VNbP$_{2}$ (P$\bar{3}$m1, trigonal) by DFT (PBEsol) → volume 14.3 Å³/atom
NaH2SI (Pmma) by DFT (PBEsol) → volume 23.4 Å³/atom
In2Al3As2Sb3 (R3m) by r2SCAN meta-GGA → volume 29.0 Å³/atom
HfFeNiSi$_{2}$ (I$\bar{4}$m2, tetragonal) by r2SCAN+rVV10 → volume 13.2 Å³/atom
HfTiSb (P4/nmm, tetragonal) by HSE06 hybrid DFT → volume 20.0 Å³/atom
TiAu$_{4}$ (I4/m, tetragonal), +1.5% uniaxial deformation along [100] by r2SCAN-L → volume 17.4 Å³/atom
cesium zirconium chloride (P$\bar{3}$m1, trigonal), +1% uniaxial deformation along [1$\bar{1}$00] by r2SCAN meta-GGA → volume 31.6 Å³/atom [lab value: unstrained Cs2ZrCl6 (Fm-3m): volume 31.31 Å³/atom (diffraction)]
Ta3Sn (Pm-3n), -3.6% biaxial strain in the (001) plane by DFT (PBEsol) → volume 17.4 Å³/atom [lab value: unstrained Ta3Sn (Pm-3n): volume 18.36 Å³/atom (diffraction)]
Li$_{2}$AgPO$_{4}$ (I$\bar{4}$2m, tetragonal) by DFT (PBEsol) → volume 10.8 Å³/atom
WRh (P4/nmm, tetragonal) by PET-OMAD-S (machine-learned potential) → volume 14.6 Å³/atom
TiPtNiZn (I$\bar{4}$m2, tetragonal), -2.25% uniaxial deformation along [100] by r2SCAN meta-GGA → volume 13.5 Å³/atom
BeZn$_{4}$S$_{4}$Te (R3m, rhombohedral) by DFT (PBEsol) → volume 19.8 Å³/atom
BaSrPd2As2 (P-3m1) by HSE06 hybrid DFT → volume 24.9 Å³/atom
L10 iron platinum, under 3 GPa pressure by OFR2 → volume 13.4 Å³/atom [lab value: FePt (P4/mmm) at ambient pressure: volume 13.70 Å³/atom (diffraction)]
K$_{2}$PtS$_{2}$ (Immm, orthorhombic) by DFT-LDA → volume 22.4 Å³/atom [lab value: volume 23.82 Å³/atom (diffraction)]
calcium cyanamide (R$\bar{3}$m, rhombohedral) by DFT-LDA → volume 13.7 Å³/atom [lab value: volume 14.54 Å³/atom (diffraction)]
NbMoN (P4/nmm), +2% biaxial strain in the (001) plane by DFT-LDA → volume 12.5 Å³/atom
Ra$_{2}$YMoO$_{6}$ (Fm$\bar{3}$m, cubic) by r2SCAN meta-GGA → volume 15.2 Å³/atom
molybdenum, +3% uniaxial deformation along [001] by LAK → volume 16.6 Å³/atom [lab value: unstrained Mo (Im-3m): volume 15.59 Å³/atom (diffraction)]
Y$_{2}$ScInN$_{4}$ (P4mm, tetragonal), (001)-plane biaxial strain: +1% by PET-MAD-S 1.6 (machine-learned potential) → volume 13.6 Å³/atom
GaAl$_{3}$AsSb$_{3}$ (Amm2, orthorhombic) by N12 → volume 27.1 Å³/atom
AuPd$_{3}$In$_{2}$ (Amm2, orthorhombic) by HSE06 hybrid DFT → volume 17.0 Å³/atom
AlAsSiSe (P3m1) by PBEsol+D3(BJ) → volume 22.4 Å³/atom
MgAl$_{2}$TiO$_{6}$ (R3, rhombohedral) by DFT (PBEsol) → volume 9.3 Å³/atom